r2SCAN meta-GGA predicts that orthorhombic CoHSe2 (Cmcm, no. 63) has a lattice parameter along the a axis of 3.564 Å, a b lattice parameter of 15.51 Å, a unit cell dimension c of 4.756 Å, a density ρ of 5.507 g/cm^3, a mean nearest-neighbour distance of 2.059 Å and a min. H–1NN distance of 1.750 Å. DFT (PBE) predicts that intermetallic LaNiLi (P$\bar{6}$2m, no. 189) (-1.2% uniaxial strain along [0001]) has a lattice parameter along the a axis of 7.324 Å, a unit cell dimension c of 4.016 Å, a density ρ of 5.463 g/cm^3, a mean nearest-neighbour distance of 2.800 Å, a min. La–1NN distance of 2.986 Å and a largest La–ligand distance in the first coordination shell of 3.324 Å. DFT (PBEsol) gives scandium tantalate (Pnc2, no. 30) a lattice parameter along the a axis of 5.125 Å, a b lattice parameter of 4.772 Å, a unit cell dimension c of 5.665 Å, a density ρ of 6.950 g/cm^3 and a mean nearest-neighbour distance of 1.949 Å. DFT (PBEsol) predicts that the gallium aluminum nitride GaAl$_{5}$N$_{6}$ (P3m1, no. 156) has a lattice parameter along the a axis of 3.110 Å, a unit cell dimension c of 15.23 Å, a density ρ of 3.757 g/cm^3 and a mean nearest-neighbour distance of 1.897 Å. DFT-LDA predicts that K$_{2}$SeO (P6$_{3}$mc, no. 186) (-1.6% uniaxial strain along [0001]) has a lattice parameter along the a axis of 4.654 Å, a unit cell dimension c of 9.611 Å, a density ρ of 3.189 g/cm^3, a mean nearest-neighbour distance of 2.350 Å, a min. K–1NN distance of 2.733 Å and a largest K–ligand distance in the first coordination shell of 3.440 Å. DFT (PBE) predicts that the barium silver silicide Ba$_{2}$AgSi$_{3}$ (Fddd, no. 70) (-2.4% uniaxial strain along [001]) has a lattice parameter along the a axis of 8.681 Å, a b lattice parameter of 15.05 Å, a unit cell dimension c of 19.37 Å, a density ρ of 4.901 g/cm^3, a mean nearest-neighbour distance of 2.770 Å and a min. Ba–1NN distance of 3.356 Å. Experimentally, Ba2AgSi3 (Fddd) has a = 8.613, b = 14.927, c = 19.639 Å (on the paper's own axes). PBE+D3(BJ) predicts that ordered W$_{0.5}$Mo$_{0.5}$Se$_{2}$ (P$\bar{3}$m1, no. 164) (+4.5% biaxial strain in the (0001) plane) has a lattice parameter along the a axis of 3.427 Å, a unit cell dimension c of 25.09 Å, a density ρ of 7.753 g/cm^3, a mean nearest-neighbour distance of 2.563 Å, a min. W–1NN distance of 2.566 Å and a largest W–ligand distance in the first coordination shell of 2.566 Å. DFT (PBEsol) predicts that the zinc gallium oxide Zn$_{4}$Ga$_{2}$O$_{7}$ (P6$_{3}$/mmc, no. 194) has a lattice parameter along the a axis of 3.200 Å, a unit cell dimension c of 32.94 Å, a density ρ of 5.833 g/cm^3, a mean nearest-neighbour distance of 1.957 Å, a min. Ga–1NN distance of 1.847 Å and a largest Ga–ligand distance in the first coordination shell of 2.076 Å. DFT (PBEsol) predicts that MnWO4 (P2/c) (no spin) has a lattice parameter along the a axis of 4.506 Å, a b lattice parameter of 5.481 Å, a unit cell dimension c of 4.746 Å, a density ρ of 8.578 g/cm^3 and a mean nearest-neighbour distance of 1.902 Å. When MnWO4 (P2/c) is measured, a = 4.83, b = 5.76, c = 4.998 Å (300 K, neutron powder diffraction, on the paper's own axes). When MnWO4 (huebnerite, P2/c) is measured, the density is 7.12 g/cm³. DFT (PBEsol) predicts that NiZnTi2O6 (R3) (-2% uniaxial strain along [1-100]) has a lattice parameter along the a axis of 4.971 Å, a unit cell dimension c of 13.78 Å, a density ρ of 5.263 g/cm^3, a mean nearest-neighbour distance of 1.895 Å, a min. Zn–1NN distance of 1.999 Å and a largest Zn–ligand distance in the first coordination shell of 2.230 Å. DFT (PBEsol) predicts that Ti3C2Si (P63/mmc) (+0.8% biaxial strain in the (0001) plane) has a lattice parameter along the a axis of 3.068 Å, a unit cell dimension c of 17.50 Å, a density ρ of 4.556 g/cm^3, a mean nearest-neighbour distance of 2.198 Å, a min. Ti–1NN distance of 2.082 Å and a largest Ti–ligand distance in the first coordination shell of 2.177 Å. Measurements on unstrained Ti3C2Si (312 MAX phase, P63/mmc) find a density of 4.5 g/cm³. Measurements on unstrained Ti3C2Si (P63/mmc) find a = 3.074, c = 17.68 Å (diffraction). rVV10 predicts that the tin zinc sulfide SnZnS$_{2}$ (Pm, no. 6) has a lattice parameter along the a axis of 4.439 Å, a b lattice parameter of 3.936 Å, a unit cell dimension c of 6.123 Å, a density ρ of 3.967 g/cm^3, a mean nearest-neighbour distance of 2.395 Å and a conventional unit-cell parameter β of 103.8 deg. DFT (PBEsol) gives the molybdenum gallium arsenide MoGaAs (I4mm, no. 107) (-1.6% biaxial strain in the (110) plane) a lattice parameter along the a axis of 3.263 Å, a unit cell dimension c of 8.198 Å, a density ρ of 9.155 g/cm^3, a mean nearest-neighbour distance of 2.615 Å, a min. Mo–1NN distance of 2.596 Å and a largest Mo–ligand distance in the first coordination shell of 3.263 Å. DFT (PBEsol) predicts that L12 YAl3 (Pm-3m) has a lattice parameter along the a axis of 4.221 Å, a density ρ of 3.749 g/cm^3 and a mean nearest-neighbour distance of 2.985 Å. Experimentally, YAl3 (hexagonal, high-temperature) has a density of 3.6 g/cm³. PBE+U predicts that the sodium lithium nickel fluoride NaLiNiF$_{4}$ (P4$_{1}$22, no. 91) has a lattice parameter along the a axis of 6.254 Å and a unit cell dimension c of 8.784 Å. DFT (PBE) gives PtNi4 (R-3m) (-1% biaxial strain in the (0001) plane) a lattice parameter along the a axis of 2.588 Å, a unit cell dimension c of 31.05 Å, a density ρ of 11.89 g/cm^3, a mean nearest-neighbour distance of 2.493 Å, a min. Pt–1NN distance of 2.587 Å and a largest Pt–ligand distance in the first coordination shell of 2.674 Å. rev-vdW-DF2 gives Mg$_{2}$CuGeO$_{4}$ (Cm, no. 8) a lattice parameter along the a axis of 4.267 Å, a b lattice parameter of 4.185 Å, a unit cell dimension c of 9.545 Å, a density ρ of 4.963 g/cm^3, a mean nearest-neighbour distance of 2.023 Å and a conventional unit-cell parameter β of 102.4 deg. DFT (PBE) gives ordered W$_{0.5}$Mo$_{0.5}$ (Cmmm, no. 65) (-1.2% biaxial strain in the (001) plane) a lattice parameter along the a axis of 3.137 Å, a b lattice parameter of 4.447 Å, a unit cell dimension c of 4.524 Å, a density ρ of 14.72 g/cm^3, a mean nearest-neighbour distance of 2.721 Å and a min. Mo–1NN distance of 2.721 Å. DFT (PBEsol) predicts that the titanium niobium nitride TiNbN$_{2}$ (C2/m, no. 12) (+1.5% uniaxial strain along [010]) has a lattice parameter along the a axis of 9.987 Å, a b lattice parameter of 3.078 Å, a unit cell dimension c of 5.276 Å, a density ρ of 7.025 g/cm^3, a mean nearest-neighbour distance of 2.116 Å and a min. N–1NN distance of 2.071 Å. DFT (PBEsol) gives monoclinic indium germanate (+1% uniaxial strain along [010]) a lattice parameter along the a axis of 6.635 Å, a b lattice parameter of 8.958 Å, a unit cell dimension c of 4.947 Å, a density ρ of 5.627 g/cm^3, a mean nearest-neighbour distance of 1.824 Å and a min. In–1NN distance of 2.129 Å. Experimentally, In2Ge2O7 (C2/m) has a = 6.647, b = 8.773, c = 4.918 Å (300 K, X-ray diffraction, on the paper's own axes). PBE+U gives the lithium ruthenium cobalt oxide LiRu$_{4}$Co$_{3}$O$_{12}$ (Im$\bar{3}$, no. 204) a lattice parameter along the a axis of 7.463 Å. PBE+U gives the lithium mercury iron fluoride LiHgFeF$_{6}$ (P$\bar{3}$1c, no. 163) a lattice parameter along the a axis of 5.253 Å and a unit cell dimension c of 9.939 Å. DFT (PBE) gives the calcium titanium chromium oxide Ca$_{2}$TiCrO$_{6}$ (P4/mmm, no. 123) (at 4 GPa) a lattice parameter along the a axis of 3.802 Å, a unit cell dimension c of 7.633 Å, a density ρ of 4.153 g/cm^3, a mean nearest-neighbour distance of 2.049 Å, a min. Cr–1NN distance of 1.880 Å and a largest Cr–ligand distance in the first coordination shell of 1.901 Å. DFT (PBEsol) predicts that sodium lanthanum titanate (P4/mmm, no. 123) has a lattice parameter along the a axis of 3.851 Å, a unit cell dimension c of 7.793 Å, a density ρ of 5.082 g/cm^3, a mean nearest-neighbour distance of 2.077 Å, a min. Na–1NN distance of 2.723 Å and a largest Na–ligand distance in the first coordination shell of 2.840 Å. DFT (PBEsol) gives polar orthorhombic hafnium oxide (Pca2$_{1}$, no. 29) a lattice parameter along the a axis of 5.224 Å, a b lattice parameter of 5.019 Å, a unit cell dimension c of 5.042 Å, a density ρ of 10.57 g/cm^3 and a mean nearest-neighbour distance of 2.062 Å. When HfO2 (phase not stated) is measured, the density is 10.2 g/cm³. DFT (PBEsol) gives ZrSi4C3Ge2 (P3m1) a lattice parameter along the a axis of 3.059 Å, a unit cell dimension c of 17.36 Å, a density ρ of 4.543 g/cm^3 and a mean nearest-neighbour distance of 2.093 Å. PBE+D3(BJ) gives 1T-platinum diselenide (-3% biaxial strain in the (0001) plane) a lattice parameter along the a axis of 3.659 Å, a unit cell dimension c of 5.046 Å, a density ρ of 10.02 g/cm^3, a mean nearest-neighbour distance of 2.504 Å, a min. Se–1NN distance of 2.504 Å and a largest Se–ligand distance in the first coordination shell of 2.504 Å. As measured, unstrained PtSe2 (P-3m1) has a density of 9.53 g/cm³. As measured, unstrained PtSe2 (trigonal, C6, P-3m1) has a = 3.724, c = 5.062 Å. DFT (PBEsol) predicts that carbon dioxide (P6$_{2}$22, no. 180) has a lattice parameter along the a axis of 4.258 Å, a unit cell dimension c of 4.640 Å, a density ρ of 3.009 g/cm^3, a mean nearest-neighbour distance of 1.389 Å and a shortest C nearest-neighbor distance of 1.389 Å. In the lab, CO2 (solid, Pa-3) shows a density of 1.594 g/cm³ (173 K). PBE+D3(BJ) gives ordered W$_{0.5}$Mo$_{0.5}$PCl (P$\bar{6}$m2, no. 187) (at 6 GPa) a lattice parameter along the a axis of 2.964 Å, a unit cell dimension c of 12.29 Å, a density ρ of 7.330 g/cm^3, a mean nearest-neighbour distance of 2.473 Å, a min. P–1NN distance of 2.443 Å and a largest P–ligand distance in the first coordination shell of 2.443 Å. DFT (PBE) gives Sn$_{3}$Ge$_{2}$Si (P3m1, no. 156) a lattice parameter along the a axis of 4.346 Å, a unit cell dimension c of 10.78 Å, a density ρ of 4.986 g/cm^3 and a mean nearest-neighbour distance of 2.600 Å. DFT (PBE) predicts that gadolinium orthogallate (C2/m, no. 12) has a lattice parameter along the a axis of 11.57 Å, a b lattice parameter of 3.346 Å, a unit cell dimension c of 7.118 Å, a density ρ of 6.838 g/cm^3, a mean nearest-neighbour distance of 2.037 Å and a conventional unit-cell parameter β of 104.3 deg. DFT (PBE) gives Ti$_{2}$N$_{2}$O (Cmc2$_{1}$, no. 36) (-4.5% uniaxial strain along [100]) a lattice parameter along the a axis of 9.639 Å, a b lattice parameter of 6.200 Å, a unit cell dimension c of 5.545 Å, a density ρ of 2.801 g/cm^3, a mean nearest-neighbour distance of 1.847 Å and a min. N–1NN distance of 1.909 Å.